Computed values

formula, case, observed, theory, volume [Å³ per atom]
MnP-type vanadium(II) sulfide, -2.4% biaxial strain in the (010) plane, unstrained VS (Pnma): volume 14.11 Å³/atom (diffraction), CHGNet 0.3.0 (machine-learned potential), 13